Simulation summary

With PET-OMAD-S (machine-learned potential), we obtain for pyrite-type rhodium diselenide (space group Pa-3, cubic) (remark: without LO-TO splitting) a highest zone-center phonon frequency of 220 cm-1.
Calculations on Na2HgS2 (space group I4/mmm, tetragonal) with SevenNet-0 (machine-learned potential) (remark: without LO-TO splitting) yield a highest zone-center phonon frequency of 390 cm-1.
Calculations on carbon dioxide (space group I-42d, tetragonal) with DFT-PBEsol (remark: without LO-TO splitting) yield a highest zone-center phonon frequency of 1089 cm-1. Experimentally, CO2 (alpha-CO2 (cubic), Pa-3) has a highest zone-centre phonon of 2344 cm⁻¹ (film, 65 K, infrared transmission spectroscopy).
With DFT-PBEsol, we obtain for T2-MgAl2C2 (at 4 GPa) (remark: without LO-TO splitting) a highest zone-center phonon frequency of 671 cm-1.